When Si₂WZr₂ (space group P4/mbm) is calculated with HSE03, the density of states within about 0.4 eV of the Fermi level is 0.296 states/eV per atom and the highest zone-centre vibration of the computed cell is 451.8 cm⁻¹. We ran WC on β-MnO2 (space group P42/mnm) and found that its density of states within about 0.4 eV of the Fermi level is 0.265 states/eV per atom and its largest spin moment on one atom is 2.465 μB. As measured, it has an ordered moment of 2.34 μB (rutile, for Mn, neutron scattering).